Calculated properties

With SevenNet-0 (machine-learned potential), we obtain for AuAgY$_{2}$Ca$_{2}$Se$_{2}$Te$_{4}$ (space group Amm2) an E$_{form}$ of -1.26 eV per atom.
Calculations on Sc$_{3}$AsS$_{2}$Se$_{4}$ (space group Cm) with HSE06+D3(BJ) yield a calculated minimum direct energy gap of 1.556 eV and a hole conductivity effective mass (directional harmonic mean) of 0.617 m₀.
With vdW-DF-cx, we obtain for Ag$_{2}$ZnMg (space group Fm$\bar{3}$m) a volume per atom of 16.5 A^3/atom. As measured, Ag2ZnMg (Fm-3m) has a volume of 16.78 Å³/atom (diffraction).
Calculations on InGaS2 (space group P3m1) with LDA yield an elastic tensor component C$_{13}$ of 14.02 GPa, an elastic tensor component C$_{33}$ of 40.04 GPa, an elastic tensor component C$_{44}$ of 12.19 GPa and a Voigt-Reuss-Hill Poisson ratio ν$_{VRH}$ of 0.255.
Calculations on Al$_{5}$CuTa$_{2}$ (space group P4/mmm) (on the lattice of Mo2CuAl5) with PBEsol yield a near-Fermi-level density of states (DOS, window half-width ≈ 0.2 eV) of 0.554 states/eV per atom.
With r2SCAN+SOC, we obtain for TlNaTeSe$_{4}$ (space group Cm) (remark: doubtful: it includes the strain energy of another functional's geometry) an E$_{form}$ of -0.37 eV per atom.
With HSE06, we obtain for ZnSrBa$_{2}$S$_{4}$ (space group P2/m) (remark: doubtful: it includes the strain energy of another functional's geometry) an E$_{form}$ of -1.72 eV per atom.
With vdW-DF-cx, we obtain for AuCs$_{2}$Br (space group Fm$\bar{3}$m) a calculated minimum direct energy gap of 3.174 eV.
With HSE06, we obtain for SnGe$_{8}$Si$_{3}$ (space group P3m1) an elastic tensor component C$_{33}$ of 179.4 GPa, an elastic tensor component C$_{44}$ of 44.16 GPa, a Voigt-Reuss-Hill Poisson ratio ν$_{VRH}$ of 0.205, a Vickers hardness H$_{V}$ from an empirical formula of 8.213 GPa, a v$_{L}$ (polycrystal) of 5.585 km s⁻¹ and a shear sound speed (polycrystalline) of 3.402 km s⁻¹.
With rVV10, we obtain for FeS (space group P4/nmm) (+2% uniaxial strain along [100]) a volume per atom of 16.4 A^3/atom. When unstrained FeS (P4/nmm) is measured, the volume is 16.98 Å³/atom (diffraction).
Calculations on In$_{2}$La$_{3}$ (space group Immm) (-3.6% biaxial strain in the (010) plane, other dimensions held) with PET-OMAD-S (machine-learned potential) yield a lowest optical phonon frequency at Γ (imaginary shown as negative) of -33.29 cm-1.
Calculations on stannite-type SnMgCu$_{2}$S$_{4}$ with HSE06 yield a calculated band-gap energy of 1.52 eV. When it is measured, the band gap is 1.6 eV.
With LDA, we obtain for CdPb$_{5}$Se$_{3}$Te$_{3}$ (space group P3m1) an E$_{form}$ of -0.41 eV per atom.
With HSE06, we obtain for HgCd$_{2}$MgSe$_{4}$ (space group I$\bar{4}$2m) (-1.2% biaxial strain in the (001) plane) (remark: without LO-TO splitting) a top zone-centre optical mode of 285 cm-1.
With PBEsol+DMFT, we obtain for LaTaNbPt2 (space group I-4m2) a max. long-lived d moment (PM state) of 0.249 Bohr magnetons, a largest unscreened (instantaneous) d-shell local moment of 1.778 Bohr magnetons and an effective mass enhancement of 1.058.
With PBEsol, we obtain for ScAlN$_{2}$ (space group P$\bar{4}$m2) a volume per atom of 12.3 A^3/atom.